Calculated properties

According to WC, FeNiAs in P-62m (spins parallel) has a DOS within ~0.2 eV of EF of 1.025 states/eV per atom, a spin polarization near the Fermi level of -42.23 % and a maximum local spin moment of 2.247 μ_B.

At the BEEF-vdW level, KAc2OsSe6 in No. 225 (remark: doubtful; without LO-TO splitting) shows a highest Γ-point phonon frequency of 293 cm-1.

At the GGA-PBEsol level, TlSe-type TlInSe2 shows a bulk modulus B of 30 GPa.

At the PET-OMat-S (machine-learned potential) level, Cs4AuH3 in Fmmm (Fmm2 order) shows an average volume per atom of 38.4 A^3/atom.

According to MACE-MPA-0 (machine-learned potential), MoGeO4 in No. 113 has a bulk modulus B of 198 GPa.

At the GGA-PBEsol level, Cs2LiMnH6 in No. 164 (remark: doubtful: the smearing may have much effect on the result) shows a M_orb for the most magnetic atomic species of -0.009 μ_B.

According to HSE06@PBE, Cs2SiF6 in No. 225 has a calculated min. direct gap of 9.493 eV.

At the GGA-PBEsol level, Ba6SSe3Te2 in No. 12 shows an enthalpy of formation of -1.95 eV per atom.

According to r²SCAN, Au9AgIn2 in No. 139 (I4/mmm ordered phase, 56% dissimilar pairs) has a DOS within ~0.4 eV of EF of 0.309 states/eV per atom and an energy relative to the P4/mmm ordering of -2.675 meV atom⁻¹.

At the SG4 level, Ba3Sn5 in Cmcm (+3% biaxial strain in the (001) plane, other dimensions held) shows an E_strain of 13.54 meV atom⁻¹ and a half-trace of the in-plane stress tensor (compression negative) of 2.091 GPa.

At the r2SCAN+rVV10 level, Ta2ReS4Se2 in P3m1 (remark: doubtful: it includes the strain energy of another functional's geometry) shows an enthalpy of formation of -0.90 eV per atom.

At the HSE level, double perovskite LiLa2RuO6 (ε_biax = +2.4% in the (001) plane, all other strains zero) shows a strong-absorption edge at α = 10 × 10⁴ cm⁻¹ of 3.550 eV, a spectral reflectance at 589 nm of 16.38 %, a refractive index at 589 nm of 2.360, a k at 589 nm of 0.000, a refractive index at 193 nm of 2.789 and a k at 193 nm of 0.798.

According to WC, YAlCu2O2Se2 in P4mm has a calculated bandgap energy of 0.00 eV.

According to PET-OMat-S (machine-learned potential), Ti3Co4 in No. 139 (remark: without LO-TO splitting) has a highest Γ-point phonon frequency of 272 cm-1.

At the MACE-MPA-0 (machine-learned potential) level, TaNb2Co8Al in R3m shows an enthalpy of formation of -0.21 eV per atom.

At the WC level, Cu2GeS3 in No. 44 (ε_biax = +4.5% in the (100) plane, all other strains zero) shows a DOS within ~0.2 eV of EF of 0.101 states/eV per atom.

According to r²SCAN, RuAgF6 in No. 148 (-1.2% [0001] uniaxial strain) has an average volume per atom of 14.4 A^3/atom.

At the PET-OMat-S (machine-learned potential) level, Rh4AuIn3 in P4/mmm shows a lowest zone-centre optic mode frequency (negative when imaginary) of 61.41 cm-1.

At the GGA-PBEsol level, Cu2In2Te3S in No. 5 (uniaxial strain ∥ [001]: +2.4%, transverse dimensions constant) shows an E_strain of 3.345 meV atom⁻¹ and a uniaxial stress (+ tensile, − compressive) of 1.730 GPa.

According to SCAN, MoPb2S4Se2 in No. 164 (remark: doubtful) has a DOS within ~0.2 eV of EF of 0.487 states/eV per atom.

At the GGA-PBEsol level, NiCoGe in No. 107 (remark: doubtful) shows a net spin moment of 0.11 μB/atom.

At the r²SCAN level, B1 CaO shows a calculated min. direct gap of 4.564 eV. As measured, it has a smallest direct gap of 7.08 eV (assigned to Γ though others put the least direct gap at X, at an unstated temperature).

According to HSE06@PBE, HfZrO4 in No. 88 has a calculated bandgap energy of 6.28 eV.

According to DFT-LDA, MnSn2 in No. 140 has an enthalpy of formation of 0.00 eV per atom. As measured, it has a formation enthalpy of -27.4 kJ/mol (tetragonal, 298 K).